{"compound": "In4GeBi2Te", "space_group": "I-42m", "method": "PET-OMAD-S+D3(BJ) (machine-learned potential)", "atomic volume [Å³/atom]": 33.7}
{"compound": "Y2CoRu2", "space_group": "Immm", "method": "DFT (r2SCAN)", "atomic volume [Å³/atom]": 19.5}
{"compound": "C40 TiSi2", "space_group": "P6222", "system": "+2% biaxial strain in the (10-10) plane", "method": "HISS", "atomic volume [Å³/atom]": 14.2, "expt.": "unstrained TiSi2 (Fddd): volume 14.14 Å³/atom (diffraction)"}
{"compound": "Cd3HgTe4", "space_group": "Pmm2", "method": "PET-OMat-S (machine-learned potential)", "atomic volume [Å³/atom]": 36.5}
{"compound": "HgMnSeTe", "space_group": "P3m1", "method": "DFT (PBEsol)", "atomic volume [Å³/atom]": 29.5}
{"compound": "thortveitite-type indium digermanate", "space_group": "C2/m", "system": "under biaxial strain of -1.2% in the (100) plane", "method": "DFT (r2SCAN)", "atomic volume [Å³/atom]": 12.9, "expt.": "unstrained In2Ge2O7 (C2/m): volume 12.73 Å³/atom (300 K, diffraction)"}
{"compound": "SrZrO3", "space_group": "Pnma", "system": "-1.2% uniaxial strain along [100]", "method": "DFT (r2SCAN)", "atomic volume [Å³/atom]": 13.8, "expt.": "unstrained SrZrO3 (Pnma): volume 13.79 Å³/atom (diffraction)"}
{"compound": "Al7P2As3N2", "space_group": "R3m", "method": "GFN1-xTB (tight binding)", "atomic volume [Å³/atom]": 18.9}